{"formula": "Bi3SbS3Te3", "sg": "Cm", "case": "arsenic atom occupying a sulfur lattice site (next to 3 Bi), 1 in every 9 substituted", "xc": "HSE06+D3(BJ)", "remark": "doubtful: it includes the strain energy of another functional's geometry", "substitution energy E_sub [eV]": 1.45}
{"formula": "W5MoIr5Cu", "sg": "Pm", "case": "neutral iridium on the tungsten site (site 3 of 5), vs. pure elements, 24 atoms/cell", "xc": "SOGGA", "remark": "doubtful: it includes the strain energy of another functional's geometry", "E_f [eV]": -0.04}
{"formula": "BaCa2Ni3Sn3Ge6", "sg": "Fmm2", "xc": "PBEsol", "volume per atom [Å^3/atom]": 20.3}
{"formula": "ordered Cs0.5K1.5TeCl4I2", "sg": "P-4m2", "xc": "PBEsol", "volume per atom [Å^3/atom]": 34.1}
{"formula": "V5W4", "sg": "I4/mmm", "case": "titanium atom occupying a vanadium lattice site (8-fold site), 1 in every 15 substituted", "xc": "MVS", "average DOS within approximately ±0.4 eV of the Fermi level [states/eV per atom]": 1.003}
{"formula": "Ga2Se3S2", "sg": "Cm", "xc": "r2SCAN", "remark": "doubtful: the cell and its end members may not have kept one structure", "mixing enthalpy with respect to I4/m Ga2Se5 and I4/m Ga2S5 [meV atom⁻¹]": -35.19}
{"formula": "AgHg2InSe2S2", "sg": "Fmm2", "xc": "PBEsol", "volume per atom [Å^3/atom]": 26.3}
{"formula": "Mo3SnS7Te", "sg": "P3m1", "case": "vanadium atom occupying a molybdenum lattice site (site 1 of 3), 1 in every 9 substituted", "xc": "r2SCAN", "remark": "doubtful: it includes the strain energy of another functional's geometry", "substitution energy E_sub [eV]": -0.08}
{"formula": "Ca2LaCu (110)", "sg": "P4mm", "case": "slab thickness = 10.2 Å", "xc": "r2SCAN+SOC", "average DOS within approximately ±0.2 eV of the Fermi level [states/eV per atom]": 1.048}
{"formula": "Ag7In3 (100)", "sg": "C2/m", "case": "slab thickness = 21.9 Å", "xc": "BEEF-vdW", "average DOS within approximately ±0.2 eV of the Fermi level [states/eV per atom]": 0.313}
{"formula": "Sc3Ru3Ge2Si", "sg": "P-62m", "case": "neutral H interstitial, 27-atom cell", "xc": "r2SCAN", "average DOS within approximately ±0.4 eV of the Fermi level [states/eV per atom]": 0.305}
{"formula": "TiHfCN", "sg": "P4mm", "case": "boron atom occupying a carbon lattice site (site 1 of 3), 1 in every 12 substituted", "xc": "HSE06", "average DOS within approximately ±0.4 eV of the Fermi level [states/eV per atom]": 0.219}
{"formula": "ordered Mg0.5Zn0.5Au", "sg": "Immm", "xc": "HSE06", "volume per atom [Å^3/atom]": 16.7}
{"formula": "Zr3GeO8", "sg": "I-42m", "case": "neutral oxygen interstitial, cell size N_atoms = 24", "xc": "M06-SX", "calculated maximum bandgap in the neighbourhood of the Fermi energy [eV]": 6.245, "calculated energy gap between occupied and unoccupied states [eV]": 6.245}
{"formula": "GaAl3Sb4", "sg": "P3m1", "case": "neutral Al-on-Sb antisite (site 4 of 4), 32-atom cell, from the pure elements", "xc": "PET-OMat-S (machine-learned potential)", "E_f [eV]": 2.15}
{"formula": "BaNiO3 (barium nickelate)", "sg": "P6_3mc", "xc": "PBEsol", "a [Å]": 5.587, "lattice parameter c [Å]": 4.791, "measured": "a = 5.631, c = 4.808 Å (diffraction)"}
{"formula": "IrCo5Ni", "sg": "I4mm", "xc": "MACE-MPA-0 (machine-learned potential)", "enthalpy of formation [eV atom⁻¹]": 0.06}
{"formula": "K2Mg2AsBi", "sg": "P4mm", "xc": "PBEsol", "conduction-band effective mass [mₑ]": 0.09}
{"formula": "Ca2Pd3Sb (10-10)", "sg": "P6_3/mmc", "case": "slab thickness = 14.5 Å", "xc": "PET-OMat-S (machine-learned potential)", "specific surface energy [J/m2]": 0.85}
{"formula": "Nb4B7C", "sg": "P-6m2", "xc": "PET-OMAD-S (machine-learned potential)", "volume per atom [Å^3/atom]": 9.5}
{"formula": "IrRhGe4", "sg": "I41/amd", "case": "(010) surface, 8.3 Å film", "xc": "PBEsol", "calculated band gap [eV]": 0.00}
{"formula": "Ni8Al (001)", "sg": "I4/mmm", "case": "slab thickness = 7.0 Å", "xc": "LDA", "vacuum work function [eV]": 4.82}
{"formula": "Hf2TiTe6", "sg": "C2/m", "case": "2D sheet, layer count 2", "xc": "HSE06+D3(BJ)", "vacuum work function [eV]": 4.80}
{"formula": "Ag2SnTe3 (100)", "sg": "Cmc2_1", "case": "slab thickness = 13.5 Å", "xc": "HISS", "calculated band gap [eV]": 1.39, "measured": "bulk Ag2SnTe3 (phase not stated): band gap = 0.08 eV (electrical)"}
{"formula": "V2W4CN5", "sg": "P3m1", "case": "sulfur atom occupying a nitrogen lattice site (site 5 of 5), dopant: S, 20%", "xc": "r2SCAN", "average DOS within approximately ±0.4 eV of the Fermi level [states/eV per atom]": 0.347}
{"formula": "La4CoSnBi", "sg": "P2_1/m", "case": "neutral lanthanum vacancy defect (next to 2 Bi, 1 Co, 4 La and 3 Sn), cell size N_atoms = 28", "xc": "r2SCAN+rVV10", "average DOS within approximately ±0.4 eV of the Fermi level [states/eV per atom]": 0.540}
{"formula": "NbCr2Se6", "sg": "C2/m", "case": "2D sheet, layer count 2", "xc": "r2SCAN+rVV10", "magnetic moment [μB/atom]": 0.59}
{"formula": "ordered Sr0.5Ca0.5AuZn (11-20)", "sg": "P-3m1", "case": "slab thickness = 6.8 Å", "xc": "HSE12s", "vacuum work function [eV]": 3.27}
{"formula": "Ga8Ge", "sg": "C2/m", "case": "zinc atom occupying a gallium lattice site (next to 8 Ga and 1 Ge), 1 in every 24 substituted", "xc": "PBEsol", "a [Å]": 2.806, "b lattice parameter [Å]": 15.62, "lattice parameter c [Å]": 7.411, "⟨dNN⟩ (dopant site, 9-fold coordination) [Å]": 2.774, "relative change in volume per atom [%]": -0.810}
{"formula": "RuCo2PtAl4", "sg": "Cmmm", "case": "neutral aluminum on the ruthenium site, vs. pure elements, 32 atoms/cell", "xc": "HSE06", "remark": "doubtful: it includes the strain energy of another functional's geometry", "E_f [eV]": 0.43}
{"formula": "Ti3SiN2", "sg": "P63/mmc", "xc": "r2SCAN+rVV10", "average DOS within approximately ±0.4 eV of the Fermi level [states/eV per atom]": 0.371}
{"formula": "Y2ZnAl", "sg": "Fm-3m", "case": "neutral zinc on the aluminum site, cell size N_atoms = 32", "xc": "r2SCAN", "average nearest-neighbor outward relaxation at the defect site [Å]": -0.029, "maximum atomic displacement in the host lattice [Å]": 0.029}